When SbPO4 (antimony orthophosphate) [P21/m, monoclinic] is calculated with r2SCAN+rVV10, the slope of E_g versus pressure is -8.3 meV/GPa, the theoretical band-gap deformation potential dE_g/d ln V is 0.33 eV, the theoretical dE_g^dir/d ln V is 1.08 eV and the bulk modulus B is 39.9 GPa. Measurements on it find a bulk modulus of 36 GPa (monoclinic layered, 300 K, high-pressure powder XRD).
When the U-Cu-Al compound UCu4Al8 [I4/mmm, tetragonal] is calculated with DFT-r2SCAN, the theoretical electronic band gap is 0.00 eV.
When AuSbP2O8 [C2/m, monoclinic] is calculated with DFT-r2SCAN, the CBM effective mass is 0.67 m_e.
We ran r2SCAN+rVV10 on HgAg2GeTe2Se2 [C2, monoclinic] and found that its K_0 is 33 GPa.
When KScPuCl6 [P-31c] is calculated with r2SCAN+rVV10, the ΔE_hull is 41 meV/atom, the cohesive energy (E_coh) is 4.26 eV per atom, the ρ_calc is 3.35 g/cm³ and the formation energy E_f calculated with spin–orbit coupling (SOC) is -2.375 eV per atom.
When the Ba-Sr-Zn compound BaSr3Zn2 [P4mm, tetragonal] is calculated with DFT-r2SCAN, the shear modulus of elasticity is 12.1 GPa, the elastic modulus is 29.7 GPa, the Poisson's coefficient ν is 0.23, the ρ_calc is 3.78 g/cm³, the bulk modulus B is 18.2 GPa and the universal anisotropy index A^U is 0.16.
We ran DFT-r2SCAN on the Co-Pd compound Co4Pd3 [I4/mmm, tetragonal] and found that its imaginary part of the interband dielectric function at 3 eV is 11 and its imaginary part of the interband dielectric function at 5 eV is 4.8.
We ran DFT-r2SCAN on BiScO3 (bismuth scandium oxide) [R3m, rhombohedral] and found that its electron effective mass in the ab plane is 0.49 m_e and its effective mass of electrons along the crystallographic c axis is 0.59 m_e.